DFT results

compound & symmetry & system & experiment & theory & remark & result \\
\hline
tetragonal ordered Sc$_{0.25}$In$_{0.25}$Al$_{0.5}$N & I-4 & +2% biaxial strain in the (001) plane, other dimensions held & - & DFT-LDA & - & strain energy per atom 11.33 meV per atom; average in-plane stress (σ$_{xx}$ + σ$_{yy}$)/2 (tensile > 0) 7.169 GPa \\
trigonal Ge$_7$Si$_5$ & P3m1 & - & - & DFT (PBE) & doubtful & conduction-band effective mass 0.31 m₀ \\
TiZrNTe$_2$ & - & sheet, +1.5% biaxial strain in its plane & - & DFT (PBE) & - & N(E) within ~0.2 eV of E$_F$ 0.391 states/eV per atom; strain energy per atom 6.127 meV per atom; average in-plane stress σ$_{2D}$ (+ tensile, − compressive) 2.926 N/m \\
trigonal Pt$_2$HgTe$_3$ & P-3m1 & -2% biaxial strain in the (0001) plane & - & DFT (PBEsol) & - & atomic volume 23.8 Å^3/atom \\
monoclinic Ti$_2$NbN$_3$ & C2/m & C2/m order with 50% unlike pairs & - & DFT-LDA & - & N(E) within ~0.4 eV of E$_F$ 0.422 states/eV per atom \\
monoclinic HfTi$_2$TaO$_8$ & Pm & - & - & MACE-MPA-0 (machine-learned potential) & - & lowest ω$_{opt}$(Γ) (< 0 if imaginary) 62.01 cm-1 \\
orthorhombic alumina (Al$_2$O$_3$) & Pna2$_1$ & +3% shear strain between [001] and [010] & - & DFT (PBE) & - & mean nearest-neighbor separation 1.814 Å; smallest first-neighbour distance of oxygen 1.757 Å; longest center-to-vertex distance in the O coordination polyhedron 2.350 Å \\
orthorhombic Si$_2$GeO$_6$ & C222 & - & - & PBE+D3(BJ) & - & theoretical direct band gap 4.530 eV \\
Mg2CoO3 & Immm & - & - & r2SCAN meta-GGA & - & net magnetic moment μ 0.00 μ_B/atom \\
hexagonal LuRuB & P-62m & - & - & DFT (PBE) & doubtful: it includes the strain energy of another functional's geometry & heat of formation -0.33 eV/atom \\
rhombohedral CoSnSb$_2$ & R3m & - & - & PET-OMat-S (machine-learned potential) & - & single-crystal elastic constant C44 1.92 GPa; Poisson's ratio (Hill) 0.444 \\
cubic La$_3$Al & Pm-3m & - & - & DFT (PBEsol) & - & heat of formation -0.19 eV/atom \\
orthorhombic ordered W$_{0.75}$Mo$_{0.25}$O$_3$ & Pmm2 & - & - & HSE06@PBE & - & theoretical band gap E$_g$ 1.97 eV \\
trigonal TlAlPAs & P3m1 & - & - & MACE-MPA-0 (machine-learned potential) & - & B$_0$ 64 GPa \\
hexagonal NaNbS$_2$ & P6$_3$/mmc & -2.4% biaxial strain in the (10-10) plane & unstrained NaNbS2 (P63/mmc): volume = 17.81 Å³/atom (diffraction) & DFT (PBE) & - & atomic volume 17.4 Å^3/atom \\
orthorhombic Ti$_2$N$_2$O & Cmc2$_1$ & - & - & DFT-LDA & - & conduction-band effective mass 0.93 m₀ \\